Computed values

We ran r2SCAN on Ba2BiTaO6 in R-3 and found that its calculated band gap is 2.9 eV. Experiment gives Ba2BiTaO6 (R-3) a band gap of 3.2 eV (film, 40 nm, optical absorption).